MACE-MPA-0 (machine-learned potential) gives alpha-Mg2P2O7 a volume of 11 Å³/atom. In the lab, Mg2P2O7 (P21/c) shows a volume of 10.82 Å³/atom (296 K, diffraction).

r2SCAN gives KNaBeGeCl6 (R3) (ε_biax = -2% in the (0001) plane) a volume of 28 Å³/atom.

SG4 predicts that ZnTe (F-43m) has a volume of 28 Å³/atom. In the lab, ZnTe (F-43m) shows a volume of 28.22 Å³/atom (diffraction).

PBEsol gives BaZnSb2 (P4/nmm) a volume of 29 Å³/atom.

PET-MAD-S 1.6 (machine-learned potential) predicts that NbCoGe (Pnma) (uniaxially strained by +2.25% along [001]) has a volume of 14 Å³/atom.

PET-OMat-S (machine-learned potential) predicts that AcLaTl2Te3Se (C2/m) has a volume of 39 Å³/atom.

PBEsol gives Ga2Al3P5 (Cm) a volume of 20 Å³/atom.

r²SCAN+D3(BJ)-ATM predicts that C3H20N4O10 (Fmm2) has a volume of 8 Å³/atom. As measured, C3H20N4O10 (Fmm2) has a volume of 8.10 Å³/atom (diffraction).

r2SCAN gives Ti5Mo4Co (P4/mmm) a volume of 15 Å³/atom.

PET-OMat-S (machine-learned potential) gives RbLiIrCl6 (P-31c) a volume of 29 Å³/atom.

HSE06 gives CsAuBr2 (P4/nmm) a volume of 36 Å³/atom.

HISS predicts that Hf2Cu2SnSiAs2 (P-4m2) has a volume of 17 Å³/atom.